Computed values

tetragonal RbH2PO4 by rVV10 → theoretical direct gap E_g^dir 5.24 eV
MnWO4 in P2/c by PBEsol → lattice parameter along the a axis 4.709 Å, unit-cell parameter b 5.699 Å, lattice parameter c 4.967 Å, unit-cell angle β 91.03 degrees; vs lab value: a = 4.83, b = 5.76, c = 4.994 Å (X-ray diffraction, on the paper's own axes)
hedenbergite (CaFeSi2O6) by B3LYP → theoretical E_gap 3.8 eV
chalcopyrite CdGeAs2 by r2SCAN → cell volume per atom 25 A^3/atom
spinel ZnCr2O4 by HSE06 → lattice parameter along the a axis 8.321 Å; vs lab value: a = 8.321 Å (spinel)
ilmenite NiTiO3 by revPBE+D3 (remark: D3 may have made this false; without LO-TO splitting) → highest-frequency Γ mode without LO–TO splitting 664 1/cm; vs lab value: highest zone-centre phonon 705 cm⁻¹ (powder, Raman spectroscopy)
zinc-blende GaP in F-43m by rVV10 → polycrystalline shear modulus G 50.0 GPa, isotropic modulus of elasticity E 123 GPa, isotropic transverse contraction ratio 0.226, c11 122 GPa, c12 51.2 GPa, c13 51.2 GPa; vs lab value: shear modulus 56 GPa (polycrystal, 298 K), Young's modulus 140 GPa, Poisson's ratio 0.305 (298 K), C11 140.5 GPa (298 K), C12 62 GPa (zincblende, 300 K)
chalcopyrite CuGaSe2 in I-42d by r2SCAN+D4 → enthalpy of formation -0.6 eV atom⁻¹; vs lab value: formation enthalpy -316.6 kJ/mol
K3Cr2P3S12 in P21/c by RPBE (remark: it relaxed far from the starting structure) → Cr spin magnetic moment m_s 2.69 μB
FeI2 in P-3m1 by HSEsol → Fe spin magnetic moment m_s 3.62 μB; vs lab value: ordered moment 3.7 μB (CdI2 type, for Fe)
CsYZnSe3 in No. 63 by HSE06+D3 → cell volume per atom 28 A^3/atom; vs lab value: volume 29.82 Å³/atom (153 K, diffraction)
gamma'-MoC in No. 194 by BEEF-vdW → c33 461 GPa, c44 156 GPa, c66 175 GPa
rock-salt RbH in No. 225 by LDA → theoretical E_gap 2.4 eV; vs lab value: band gap 4.91 eV (powder, optical transmission)
Ga4SnSe7 in Pc by BLYP → lattice parameter along the a axis 7.950 Å, unit-cell parameter b 7.030 Å, lattice parameter c 13.717 Å, unit-cell angle β 105.74 degrees; vs lab value: a = 7.577, b = 6.666, c = 13.023 Å (293 K, X-ray diffraction, on the paper's own axes)
HgIn2Te4 in I-42m, on the r2SCAN+rVV10 structure by evGW0 → theoretical direct gap E_g^dir 1.41 eV; vs lab value: band gap 0.9 eV (defect stannite, single crystal, 300 K, direct, E perpendicular to c, electroreflectance)
cubic BaTiO3 by optB86b-vdW → enthalpy of formation -3.4 eV atom⁻¹; vs lab value: BaTiO3 (P4mm): formation enthalpy -1660 kJ/mol, or -3.441 eV/atom (298 K, Barin's thermochemical tables)